Calculated properties

crystal; space group; case; functional; remark; result; experiment
rhombohedral Ta₂CoAl₃; R-3m; at a pressure of 7.5 GPa; r2SCAN+rVV10; -; density of states within about 0.2 eV of the Fermi level 0.720 states/eV per atom; -
rhombohedral BiAs₃S₂Te₄; R3m; -; r2SCAN+D3(BJ)-ATM; -; mean electron effective mass 0.13 electron masses; -
tetragonal Hf₂SnSb₃; P-4m2; (100) plane strained biaxially by +2.25%, remaining dimensions unchanged; PBEsol; -; "density of states within about 0.2 eV of the Fermi level 0.384 states/eV per atom; energy relative to the unstrained cell 15.73 meV/atom; mean in-plane stress, positive in tension 4.535 GPa"; -
cubic PtPb₂; Fm-3m; -; PBEsol; -; formation energy -0.15 eV per atom; -
B4P2AsSb; R3m; -; GFN1-xTB (tight binding); -; volume 13.3 Å³ per atom; -
tetragonal MgTaPd₆; P4/mmm; -; PBEsol; -; calculated band gap 0.00 eV; -
cubic Mg₂AlNbO₆; Fm-3m; -; mBJ; doubtful; hole mass (harmonic mean over directions) 1.528 m_e; -
orthorhombic Ga₅As₄Sb; Imm2; -; HSE06; -; calculated smallest direct gap 0.911 eV; -
Sr2CaO3; P-3m1; -1% biaxial strain in the (0001) plane; rSCAN; -; volume 15.8 Å³ per atom; -
orthorhombic SiC (silicon carbide); Cmmm; -; PET-MAD-S 1.6+D3(BJ) (machine-learned potential); without LO-TO splitting; highest zone-center phonon frequency 1443 cm⁻¹; SiC (3C (zinc blende), F-43m): highest zone-centre phonon 797.5 cm⁻¹ (292 K, FTIR reflectance)
Fr2Li3I4Br; C2/m; -; SOGGA; -; mean electron effective mass 0.28 electron masses; -
orthorhombic In₄GaAsSb₄; Imm2; at a pressure of 1.5 GPa; r2SCAN; -; lowest optical phonon at the zone centre (negative if imaginary) 33.63 cm⁻¹; -
monoclinic Si₃GeN₄; Pm; -; LDA; -; volume 12.6 Å³ per atom; -
BaMgB2O5; C2; +0.5% biaxial strain in the (100) plane; HSE12s; without LO-TO splitting; highest zone-center phonon frequency 1424 cm⁻¹; -
MgZnO2; P63mc; at 6 GPa; r2SCAN; -; change in volume -3.845 %; -
cubic Sc₃GaN; Pm-3m; -; HSE06; -; volume 16.7 Å³ per atom; -
orthorhombic Sr₂Pd₂Ag; Immm; -; r2SCAN; -; "lattice constant a 4.637 Å; lattice constant b 5.842 Å; lattice constant c 9.017 Å; density 6.743 g/cm³; mean distance to the nearest neighbour 2.909 Å; shortest distance from Ag to its first shell of neighbours 2.781 Å"; -
orthorhombic Ga₅N₄Sb; Imm2; at the lattice parameters of Ga₅N₄As; r2SCAN; -; density of states within about 0.2 eV of the Fermi level 0.102 states/eV per atom; -
orthorhombic Bi₂Se₂Te; Immm; -; LDA; -; volume 31.8 Å³ per atom; Bi2Se2Te (R-3m): volume 29.43 Å³/atom (diffraction)
orthorhombic Li₂ZnBr₂Cl₂; Cmm2; -; PET-OMAD-S+D3(BJ) (machine-learned potential); -; volume 22.8 Å³ per atom; -
orthorhombic HfIrCu; Cmcm; +0.8% isotropic strain within the (010) plane; PET-OMat-S (machine-learned potential); -; volume 16.4 Å³ per atom; -
fluorite-type SiO2; Fm-3m; -; PBEsol; without LO-TO splitting; highest zone-center phonon frequency 608 cm⁻¹; SiO2 (P42/mnm): highest zone-centre phonon 966.2 cm⁻¹ (Raman)
beta-zirconium monosilicide; -; -; PBEsol; -; bulk modulus 152 GPa; -
tetragonal HfNb₂N; P4/nmm; -; PBEsol; without LO-TO splitting; highest zone-center phonon frequency 568 cm⁻¹; -